C6H2Ag2N2O4 (P43): theory against experiment

Volume: calculated: r2SCAN+rVV10 10.43 Å³/atom | expt.: 11.03 Å³/atom (293 K, diffraction)